Computed values

Formula & Symmetry & Case & Method & Remark & Result & measured \\
\hline
FeOCl & - & sheet & hybrid DFT (HSE06) & not the ground state & largest spin moment on one atom 4.183 μB & - \\
rhombohedral lanthanum aluminate & - & +2% biaxial strain in the (11-20) plane & DFT (LDA) & - & volume 10.8 Å³/atom & unstrained LaAlO3 (R-3c): volume 11.05 Å³/atom (diffraction) \\
rhombohedral CdPtF6 & R-3m & - & HSE06@PBE & - & computed band gap 4.48 eV & - \\
La2ScTiO6 & P4/mmm & - & DFT (PBEsol) & doubtful & density of states within about 0.2 eV of the Fermi level 0.410 states/eV per atom; spin polarisation near the Fermi level 4.70 %; largest spin moment on one atom 0.047 μB & - \\
orthorhombic Cr3Hf2ZrN6 & Amm2 & - & rSCAN & - & net moment 0.70 μB/atom & - \\
rhombohedral YInAl2N4 & R3m & - & DFT (PBEsol) & - & volume 10.9 Å³/atom & - \\
monoclinic Na4SnO3 & Cc & -2.4% biaxial strain in the (100) plane & PBEsol+D3(BJ) & - & volume 15.4 Å³/atom & - \\
double perovskite Sr2CrWO6 & - & - & PET-OMat-S (machine-learned potential) & - & volume 12.8 Å³/atom & - \\
CdHgSTe & P3m1 & +2% biaxial strain in the (0001) plane & PW91 & without LO-TO splitting & top optical phonon 248 cm-1 & - \\
ZrPtS2Se2 & - & sheet & revPBE & - & mean electron mass 0.50 m_e & - \\
rhombohedral yttrium orthoaluminate & R-3 & - & DFT (r2SCAN) & - & computed band gap 5.46 eV & - \\
tetragonal Mn2FePd & P4/mmm & on the lattice of Mn2FeNi & TPSS & - & density of states at the Fermi level 0.904 states/eV per atom; mean Fermi velocity 2.910 10⁵ m/s; spin polarisation near the Fermi level 22.75 %; largest spin moment on one atom 2.865 μB & - \\
orthorhombic BaCaRu2O6 & Amm2 & - & SevenNet-0 (machine-learned potential) & - & energy of formation -1.73 eV/atom & - \\
ScInAlN3 & Cm & - & DFT (PBEsol) & - & volume 13.2 Å³/atom & - \\
orthorhombic ordered Si0.5Ge0.5 & Imm2 & - & DFT (r2SCAN) & - & computed smallest direct gap 0.552 eV & - \\
Na2CaH2Cl2 & P4/mmm & - & DFT (LDA) & - & mean electron mass 0.58 m_e & - \\
4H-germanium & - & +2% biaxial strain in the (0001) plane, other dimensions held & GFN1-xTB (tight binding) & without LO-TO splitting & top optical phonon 207 cm-1 & unstrained Ge (diamond type, Fd-3m): highest zone-centre phonon 301 cm⁻¹ (Raman scattering) \\
V6GaSn & Pm-3 & spins alternating (111) planes & SCAN & - & density of states within about 0.2 eV of the Fermi level 1.067 states/eV per atom; spin polarisation near the Fermi level -39.74 %; largest spin moment on one atom 0.370 μB & - \\
trigonal V2S2SeTe & P3m1 & - & PBE+D3(BJ) & - & net moment 0.26 μB/atom & - \\
orthorhombic iron antimonate & F222 & +1.6% biaxial strain in the (100) plane & DFT (PBE) & - & largest spin moment on one atom 3.612 μB; energy relative to the unstrained cell 5.810 meV/atom; mean in-plane stress, positive in tension 4.424 GPa & - \\
cubic cesium antimonide & Fm-3m & - & HSE06@PBE & - & computed smallest direct gap 1.810 eV & Cs3Sb (alloy, Fd-3m): band gap 1.6 eV (300 K) \\
monoclinic lithium niobate & P21/c & -0.75% uniaxial strain along [100] & DFT (PBEsol) & - & energy relative to the unstrained cell 0.127 meV/atom; uniaxial stress, positive in tension -0.440 GPa & - \\
orthorhombic FeCoPtPd & Pmmm & - & MACE-MPA-0 (machine-learned potential) & - & lowest optical phonon at the zone centre (negative if imaginary) 106.6 cm⁻¹ & - \\
tetragonal ordered Hf0.5Ti0.5N & P4/mmm & on the lattice of HfZrN2 & DFT (r2SCAN) & - & bulk modulus 182 GPa & - \\
monoclinic In2GaAl2P5 & Cm & - & PBE+D3(BJ) & - & computed band gap 1.47 eV & - \\
tetragonal Nd2FeO4 & I4/mmm & - & DFT (r2SCAN) & - & largest spin moment on one atom 3.067 μB & - \\
ScYAl2O6 & P-3m1 & -1% biaxial strain in the (0001) plane & PBEsol0 & - & computed band gap 6.24 eV & - \\
MgSnS2 & - & nanosheet, +2% uniaxial strain along a shortest lattice vector & DFT (r2SCAN) & doubtful & ionization energy 6.32 eV & - \\
Ni3Sn2 & Pnma & - & DFT (PBEsol) & - & longest distance from Ni to its first shell of neighbours 2.868 Å & - \\
rhombohedral InAl2GaO6 & R3 & +2% biaxial strain in the (0001) plane & PBE+D3 & - & energy relative to the unstrained cell 11.03 meV/atom; mean in-plane stress, positive in tension 8.630 GPa & - \\
rhombohedral ordered Cd0.5Hg0.5S & R3m & - & DFT (r2SCAN) & - & computed smallest direct gap 0.511 eV & - \\
rhombohedral Cs2FCl & R-3m & +2.4% biaxial strain in the (0001) plane & DFT (r2SCAN) & - & lattice constant a 4.647 Å; lattice constant c 22.31 Å; density 3.825 g/cm³; mean distance to the nearest neighbour 3.187 Å; shortest distance from Cl to its first shell of neighbours 3.446 Å; longest distance from Cl to its first shell of neighbours 3.446 Å & - \\